Calculated properties

Q: What does r2SCAN meta-GGA give for the F–O complex (F_i–O_i) in diamond-cubic germanium (Fd-3m) (lowest-energy configuration for each charge state)?
A: The relaxation volume of the defect with charge +1, electron chemical potential at the VBM is 25.8 Å3, the relaxation volume (charge state +1, electron reservoir at the CBM) is 33.2 Å3, the minimum dE_f/dε over defect orientations for biaxial tensile strain in the (001) plane, q = +1, EF at the VBM is -155 meV/%, the maximum dE_f/dε over defect orientations for biaxial tensile strain in the (001) plane, q = +1, EF at the VBM is -142 meV/%, the strain derivative of the defect formation energy for uniaxial stress along [110] (tensile strain positive), charge state +1, EF at the VBM, minimum over defect orientations is -108 meV/% and the formation energy change per unit tensile strain under [110] uniaxial stress, highest value over orientations, q = +1, EF at the valence band maximum is -32 meV/%.

Q: What does HSE06 on r2SCAN geometries give for an O atom (bonded to 1 In, 1 Ga and 2 Zn at 1.86 to 2.20 Å) in low-density a-InGaZnO4 (ρ = 5.53 g/cm³) (quenched structure 2, no defects) (remark: such values missed their lab check; a learned potential made the glass)?
A: The nuclear quadrupole coupling constant C_Q of ¹⁷O is 3.96 MHz.

Task: estimate the rev-vdW-DF2 result for Al(C2H5)F2* → Al(C2H5)F* + F* on Al/Ir-terminated IrAl(110) (remark: this method missed its lab check).
Answer: forward activation barrier from the adsorbed reactant 0.70 eV and transition-state level on the energy profile, with the gas-phase reactant as zero -1.42 eV

Task: estimate the r2SCAN meta-GGA result for the N–S complex (N_C–S_C) in 4H-carborundum (4H polytype, charge +1, Cs symmetry, local vibrational mode: the highest of 2, in a phonon gap) (remark: its lab check passed, but had no case like this).
Answer: harmonic wavenumber 714 cm⁻¹, harmonic frequency calculated in the 96-atom host supercell with one k-point 693 cm⁻¹ and ν̃_harm (¹⁴N → ¹⁵N at the defect's N) 701 cm⁻¹

Q: What does r2SCAN meta-GGA give for a Zn atom (neighbours O at 1.90, 1.92, 1.94 and 2.05 Å; nearest metal Zn at 3.01 Å; 5.85 Å from the defect) at interstitial H (charge 0; as H on metal; nearest metals Zn at 1.7 Å, In at 1.8 Å, Zn at 2.7 Å, Ga at 3.3 Å and In at 3.4 Å) in In-Ga-Zn oxide (amorphous, 1:1:2 metal atomic ratio) (remark: a learned potential made the glass; the structure isn't a minimum in HSE06; this form is never the stable one in HSE06)?
A: The s-orbital spin population in the atom's PAW sphere is -0.004 electrons, the np↑ − np↓ within the atomic PAW sphere is 0.001 electrons and the d-orbital spin population in the atom's PAW sphere is 0.028 electrons.

Q: What does r2SCAN+rVV10 give for SiMe3(NMe2) adsorbed on Si(100)-(2×1), with one F on each dimer atom (intact molecule, surface coverage 0.85 nm^-2)?
A: The surface deformation energy is 1.81 eV, the adsorbate contribution to the deformation energy is 0.50 eV, the interaction energy of the deformed adsorbate and surface is -2.93 eV and the dispersion component of the adsorption energy from the nonlocal correlation functional is -0.58 eV.

Q: What does r2SCAN meta-GGA give for an O atom (bonded to 2 Ga and 1 Zn; 2.88 Å from the defect) at an O vacancy holding one H (charge +1; as H on metal; the missing O was bonded to 1 In, 1 Ga and 1 Zn; nearest metals Ga at 1.7 Å, Zn at 1.9 Å, In at 2.9 Å, Zn at 3.5 Å and Ga at 3.5 Å) in In-Ga-Zn oxide (amorphous, 1:2:1 metal atomic ratio) (remark: such values missed their lab check; a learned potential made the glass; includes a lasting rearrangement of the glass)?
A: The nuclear quadrupole coupling constant C_Q of ¹⁷O is 4.71 MHz and the asymmetry parameter of the nuclear quadrupole interaction is 0.68.

Q: What does r2SCAN+rVV10//rev-vdW-DF2 give for Al(CH3CH(CH2)CH3)3 on the Al/Rh-terminated RhAl(110) surface (remark: the same calculation in rev-vdW-DF2 missed its lab check on binding energies; some starts fell apart, so it may be short-lived)?
A: The harmonic-oscillator adsorption free energy at 10 Pa, 200 °C is -0.64 eV, the harmonic-oscillator adsorption free energy at 10 Pa, 300 °C is -0.33 eV and the harmonic-oscillator adsorption free energy at 10 Pa, 400 °C is -0.02 eV.

Task: estimate the transition-state theory on optB88-vdW//r2SCAN+rVV10 (no better than guessing on published processes) result for the initial uptake of bis(cyclopentadienyl)dihydridomolybdenum after the inhibitor aniline (100 Pa; a full layer wherever it stays) on clean W(110) vs. a-Si3N4 bearing 4.3 NH2/nm² and 4.3 NH/nm² (p_precursor = 10 Pa) (remark: r2SCAN+rVV10 missed its lab check on sticking probabilities; first steps on ideal surfaces, not a film's selectivity; one patch of a glass that a learned potential made; the slab has a lower form; this approach missed its lab check on selectivity; uptake on W(110) may be too high).
Answer: log10(R_W(110)/R_Si3N4) for uptake at 150 °C 18.5

Task: estimate the transition-state theory on optB88-vdW//r2SCAN+rVV10 (no better than guessing on published processes) result for the initial uptake of tricarbonyl(2,3-dimethylbutadiene)ruthenium after the inhibitor butanal (100 Pa; a full layer wherever it stays) on clean (100) face of TiN versus amorphous Si3N4 carrying 4.3 NH2 and 4.3 NH groups per square nanometer (p_precursor = 10 Pa) (remark: r2SCAN+rVV10 missed its lab check on sticking probabilities; first steps on ideal surfaces, not a film's selectivity; one patch of a glass that a learned potential made; the slab has a lower form; this approach missed its lab check on selectivity; uptake on TiN(100) is rough).
Answer: log₁₀(r(TiN(100))/r(Si3N4)), T = 150 °C -20.0, log₁₀(r(TiN(100))/r(Si3N4)), T = 250 °C -16.8 and log₁₀(r(TiN(100))/r(Si3N4)), T = 350 °C -14.6

Task: estimate the r2SCAN-D4//ωB97X-D3(BJ) result for the gas-phase dissociative ionization e⁻ + GeH2(PMe3) → GeH2 + PMe3⁺ + 2 e⁻ (remark: not checked against measurements).
Answer: thermodynamic energy threshold E_thr at 0 K 9.20 eV

Q: What does CCSD(T)//ωB97X-D3(BJ) give for the gas-phase dissociative electron attachment e⁻ + SH(NEtMe) → S(NEtMe) + H⁻ (remark: not checked against measurements)?
A: The thermodynamic energy threshold E_thr at 0 K is 2.22 eV.

Q: What does RPBE on r2SCAN+rVV10 geometries give for one Mo atom on freestanding single-layer h-BN with an isolated N monovacancy (remark: not checked against measurements; assumes that the spin changes freely)?
A: The through-sheet diffusion barrier from above, starting at the landing site is 3.16 eV and the crossing barrier from the lower face to the upper face, with the landed adatom as initial state is 3.17 eV.

Task: estimate the HSE06 (relaxed in HSE06) result for self-trapped holes (a peroxide at charge +2) in amorphous In-Ga-Zn oxide (In:Ga:Zn = 2:1:2) (mean over sites at the top of the valence band) (remark: a learned potential made the glass; not checked against measurements, and a related check on crystals missed).
Answer: effective correlation energy U -0.57 eV

Task: estimate the r2SCAN ΔSCF result for an As-on-N substitution (As_N) in β-trisilicon tetranitride (charge 0, on the N site with 3 Si at 1.73 to 1.74 Å, atom: N with 3 Si at 1.75 to 1.76 Å, 4.8 Å from the defect) (remark: such values missed their lab check).
Answer: N 1s XPS chemical shift vs. the equivalent site in the defect-free crystal 0.23 eV, N 1s BE shift referenced to the mean over N sites in the pristine host 0.33 eV, initial-state contribution to the N 1s core-level shift relative to the same site in the perfect crystal 0.34 eV and final-state contribution to the N 1s core-level shift relative to the same site in the perfect crystal -0.11 eV

Task: estimate the RPBE//rev-vdW-DF2 result for the dissociation of adsorbed CH3CH(CH3)CH3 into adsorbed CH3C(CH3)CH3 and adsorbed H on the Ru/Si-terminated (110) surface of CsCl-type RuSi (remark: the reactant is unbound in this method, so this means little).
Answer: forward activation barrier from the adsorbed reactant 1.66 eV

Task: estimate the a collision-limit estimate on ωB97M(2)//PBE0-D3(BJ) result for the gas-phase reaction SiMe(OMe)3 → Si(OMe)3 + Me (remark: not checked against measurements).
Answer: maximum possible log10 k∞ at 200 °C, k∞ in s⁻¹ -27.2, maximum possible log10 k∞ at 300 °C, k∞ in s⁻¹ -19.3 and maximum possible log10 k∞ at 400 °C, k∞ in s⁻¹ -13.7

Q: What does transition-state theory on optB88-vdW//r2SCAN+rVV10 give for tetrakis(dimethylamido)molybdenum adsorbed on wz-CoO(0001) with 5.7 bridging OH nm⁻², as a model of the native oxide on cobalt (at a gas pressure of 10 Pa, in a 1.40 nm² simulation cell) (remark: not checked against measurements; an electron probably moves on adsorption; includes a rearrangement of the surface; this method nearly closes the oxide's gap)?
A: The base-10 logarithm of the equilibrium fractional coverage of the intact adsorbate at 250 °C, without reactions is 0.0.

Q: What does HSE06 on r2SCAN geometries give for an O atom (bonded to 4 In at 2.10 to 2.53 Å) in amorphous In2O3 (defect-free, quenched sample 1) (remark: such values missed their lab check; a learned potential made the glass)?
A: The nuclear quadrupole coupling constant C_Q of ¹⁷O is 5.08 MHz.

Task: estimate the transition-state theory on rev-vdW-DF2//r2SCAN+rVV10 result for the reaction HfCl4 → HfCl3* + Cl* at a full inhibitor layer of methanesulfonic acid (bound by MeSO3H → CH3SO3* + ½ H2; 6.1 per nm²), less one molecule per cell, on bare W(110) surface (at a gas pressure of 10 Pa, in a 1.48 nm² simulation cell) (remark: not checked against measurements; from a constrained structure, not a true saddle; the inhibitors move aside, over an unknown barrier; the product can fall back, so it assumes a further step that takes 1 s; the top may be a constrained point on the way into the layer; with estimated vibrations).
Answer: log10 of the site-normalized net reaction rate in s⁻¹ at 150 °C, with competing channels neglected -2.3, log10 of the site-normalized net reaction rate in s⁻¹ at 250 °C, with competing channels neglected -4.6 and log10 of the site-normalized net reaction rate in s⁻¹ at 350 °C, with competing channels neglected -6.0

Task: estimate the PBE0-D4//rev-vdW-DF2 result for the sublimation Al2(NEt2)2H4(s) → Al2(NEt2)2H4(g) (crystalline molecular solid, P21/c symmetry, primitive-cell Z = 2) (remark: the same calculation in rev-vdW-DF2 missed its lab check on differences between like compounds).
Answer: ΔE_sub (static, no vibrations) 84.1 kJ/mol, solid-to-gas enthalpy change at 298 K 80.2 kJ/mol and change in D4 dispersion energy on sublimation (static, gas minus crystal) 82.9 kJ/mol

Q: What does ωB97M-V//ωB97X-D3(BJ) give for gaseous FeBr(CO)2 (name: bromodicarbonyliron) (remark: spin-contaminated)?
A: The Fe 3d component of the MO hosting the attached electron after geometry relaxation of the anion is 46 %, the C 2p component of the MO hosting the attached electron after geometry relaxation of the anion is 32 %, the O 2p component of the MO hosting the attached electron after geometry relaxation of the anion is 18 %, the proportion of the additional electron's orbital in the relaxed negative ion not described by the free atoms' occupied shells is 4 % and the r_rms of the extra electron's orbital in the relaxed anion is 1.7 angstrom.

Task: estimate the ωB97M-V/SMD//B3LYP-D4 result for the third intermediate in the aqueous cleavage of the Si-O bond of SiF3-OSi(OH)3 (a cluster model of SiO2) by HO2⁻ (keeping its O-O bond) (3 further explicit waters, etchant at 1 mol/L, associative path; at this point: adduct).
Answer: WBI of the Si–O bond to the leaving group 0.58, IAO-derived charge of the silicon center 1.93 e and partial charge on the leaving oxygen from intrinsic atomic orbital analysis -1.04 e

Q: What does one-shot HSE06 on r2SCAN+rVV10 orbitals and geometries give for a free-standing (001) film of 6 cation layers cut from tetragonal (P42/nmc) HfO2 (indexed on a 3.6 × 3.6 × 5.2 Å cell, with 4 H2O taken up on each face per 25 Å² cell) (remark: the same calculation in r2SCAN+rVV10 missed its lab check; the film left that phase as it relaxed, and what it became depends on the search)?
A: The mean H2O uptake energy per molecule, relative to the adsorbate-free film (negative if downhill) is -0.929 eV.

Task: estimate the r2SCAN+rVV10//rev-vdW-DF2 result for o-silicon monophosphide (remark: on a k-mesh that can miss the band edges).
Answer: calculated Eg 1.38 eV
Experimentally, it has a band gap of 1.71 eV.

Q: What does r2SCAN-D4/SMD//B3LYP-D4 with 12 explicit outer waters give for the reaction [In(H2O)6]³⁺ + C3H4N2 ⇌ [In(C3H4N2)(H2O)5]³⁺ + H2O in aqueous solution (ligand, in any protonation state: pyrazole) (remark: the same calculation in ωB97M-V/SMD missed its lab check; the method's mean absolute error on like measurements is 1.9 log units)?
A: The log stability constant (log₁₀ K) at 25 °C is 1.8.

Task: estimate the rev-vdW-DF2 result for substitutional Ta on the Mo site in freestanding 2H-MoTe2 monolayer (remark: not checked against measurements).
Answer: neutral-defect formation energy versus bcc Ta and bcc Mo -0.07 eV

Task: estimate the HSE06 ΔSCF result for an O atom (bonded to 3 Zn at 1.96 to 2.09 Å and 1 Hf at 2.21 Å; 1.5 Å into the amorphous InGaZn4O7 from the interface) in a stack of amorphous HfO2 on amorphous InGaZn4O7 (remark: atoms' shifts narrowly missed their lab check; one small model of the interface).
Answer: ΔEB(O 1s) referenced to the average line position inside the a-InGaZn4O7 layer -0.69 eV

Task: estimate the transition-state theory with Eckart tunneling on PW6B95-D3(BJ)//ωB97X-D3(BJ) result for the gas-phase ligand-exchange reaction Si(OCH3)4 + SiH2Cl2 → SiCl(OCH3)3 + SiH2ClOCH3 (remark: not checked against measurements; part of the path wasn't followed, so the barrier may be higher).
Answer: log₁₀[k∞(100 °C)/(cm³ molec⁻¹ s⁻¹)] -28.0, log₁₀[k∞(200 °C)/(cm³ molec⁻¹ s⁻¹)] -25.4, log₁₀[k∞(300 °C)/(cm³ molec⁻¹ s⁻¹)] -23.7 and log₁₀[k∞(400 °C)/(cm³ molec⁻¹ s⁻¹)] -22.4

Q: What does r2SCAN+rVV10 give for a vacuum-separated ZrO2 (111) slab containing 5 cation planes and constructed from the non-centrosymmetric orthorhombic structure (space group Pca2_1) (P ∥ c, F⁻(ads) on the P+ face and substitutional F_O on the P− face, 1 of each per 46 Å² cell) (remark: not checked against measurements)?
A: The d_1,2 (cation layers numbered from the P+ surface) is 2.970 angstrom, the d_2,3 (cation layers numbered from the P+ surface) is 2.961 angstrom, the d_3,4 (cation layers numbered from the P+ surface) is 2.971 angstrom and the d_4,5 (cation layers numbered from the P+ surface) is 2.955 angstrom.

Task: estimate the ωB97M-V without VV10//ωB97X-D3(BJ) result for gaseous HfCp(NMe2) (name: (cyclopentadienyl)(dimethylamido)hafnium) (remark: spin-contaminated).
Answer: dipole moment μ 0.46 D

Task: estimate the ωB97M-V/SMD//B3LYP-D4 result for the second transition state in the aqueous oxidation of the Si-Si bond of Si(OSiH3)(SiH3)2-SiH3 (a cluster model of silicon under its native oxide) by H2O2 (3 further explicit waters, etchant at 1 mol/L, multistep oxidation; at this point: Si-O forms, Si-Si breaks, O-O breaks and H transfer).
Answer: WBI(Si–Si_leaving) 0.64, IAO-derived charge of the silicon center 0.74 e and partial charge on the leaving silicon from intrinsic atomic orbital analysis 0.27 e